| Formula | Space group | Case | Method | Remark | Result | experiment |
|---|---|---|---|---|---|---|
| Pb2ClF5 | I4mm | - | optPBE-vdW | - | min. optical phonon freq. at Γ (imag. as negative) -51.17 cm⁻¹ | - |
| WO2 | Fm-3m | under 5 GPa | PET-MAD-S 1.6 (machine-learned potential) | - | average volume per atom 9.5 Å^3/atom | WO2 (P21/c) at ambient pressure: volume 11.09 Å³/atom (diffraction) |
| NiAg4Cu2 | I4/mmm | - | r2SCAN | - | E_form 0.24 eV/atom | - |
| Ti2Rh | I4/mmm | uniaxial [001] strain of -3% | AM05 | - | min. optical phonon freq. at Γ (imag. as negative) 181.9 cm⁻¹ | - |
| Sn3S2Se4 | P-3m1 | (0001) in-plane biaxial strain of +3% | PET-OMAD-S+D3(BJ) (machine-learned potential) | doubtful: it relaxed to a cell whose proportions differ from the given one's by over 8%; without LO-TO splitting | highest optical phonon frequency at Γ 289 cm⁻¹ | - |
| HgBe3S2Se2 | Pmm2 | - | PBEsol | doubtful | direction-averaged hole mass mh (harmonic mean) 0.628 m_e | - |
| Ag2Zn2In2TeSe5 | P1 | - | HSE06 | - | calculated direct gap Eg,dir 0.952 eV | - |
| ScW5 | Cmmm | - | PBEsol | - | average volume per atom 16.1 Å^3/atom | - |
| Rh2CoAl3 | P4/mmm | - | HSE06 | - | bulk modulus B0 180 GPa | - |
| CaIn2S4 | Fd-3m | - | SOGGA | - | one-third of the trace of the high-frequency dielectric tensor 6.094; long-wavelength index of refraction (isotropic average) 2.469; ne − no 0.000 | - |
| Pd2AuIn4 | C2/m | - | PBEsol | - | average volume per atom 21.1 Å^3/atom | - |
| MgY2 | P4/mmm | - | revTPSS | doubtful: it includes the strain energy of another functional's geometry | E_form -0.06 eV/atom | - |
| infinite-layer SrCuO2 | P4/mmm | +0.75% uniaxial strain along [100] | r2SCAN | - | average volume per atom 13.2 Å^3/atom | - |
| Sc4Ti2MgZnN2 | I4/mmm | - | MACE-MPA-0 (machine-learned potential) | without LO-TO splitting | highest optical phonon frequency at Γ 456 cm⁻¹ | - |
| SnSiGe2 | P3m1 | uniaxial [1-100] strain of +1.5% | r2SCAN | - | a-axis length 4.173 Å; lattice constant c 20.20 Å; mass density 4.821 g/cm3; ⟨dNN⟩ 2.476 Å; min. Sn–1NN distance 2.585 Å; distance from Sn to its farthest first-shell neighbor 2.655 Å | - |
| In3BN2P2 | P-4m2 | (001) in-plane biaxial strain of -0.75% | LDA | - | N(E) within ~0.2 eV of EF 0.129 states/eV per atom | - |
| TaMoInC | P-3m1 | - | SCAN | - | N(E) within ~0.2 eV of EF 0.480 states/eV per atom | - |
| Cd2Ge2As3P | C2 | - | HSE06 | - | average volume per atom 24.6 Å^3/atom | - |
| chalcopyrite CuGaTe2 | - | uniaxial [110] strain of +3% | PBEsol+D3(BJ) | - | calculated band-gap energy 0.45 eV | unstrained CuGaTe2 (I-42d): band gap 1.2 eV |
| Ag2Se | P-3m1 | - | HSE06 | - | min. optical phonon freq. at Γ (imag. as negative) 37.82 cm⁻¹ | - |
| SrCu2O2 | I41/amd | +1% uniaxial strain along [001] | optB86b-vdW | - | E_strained − E_unstrained 0.615 meV per atom; tension-positive uniaxial stress 1.366 GPa | - |
| Rh5Zn | P4/mmm | (001) in-plane biaxial strain of +0.8% | HSE06 | - | N(E) within ~0.2 eV of EF 0.828 states/eV per atom; E_strained − E_unstrained 2.048 meV per atom; average in-plane stress (tensile positive) 2.681 GPa | - |
| MgY2Cu | P4/mmm | on the lattice of MgY2Ag | HSE06 | - | calculated band-gap energy 0.00 eV | - |
| Ca4TaNbN6 | C2 | - | HSE06 | - | calculated direct gap Eg,dir 2.421 eV; direction-averaged hole mass mh (harmonic mean) 1.008 m_e | - |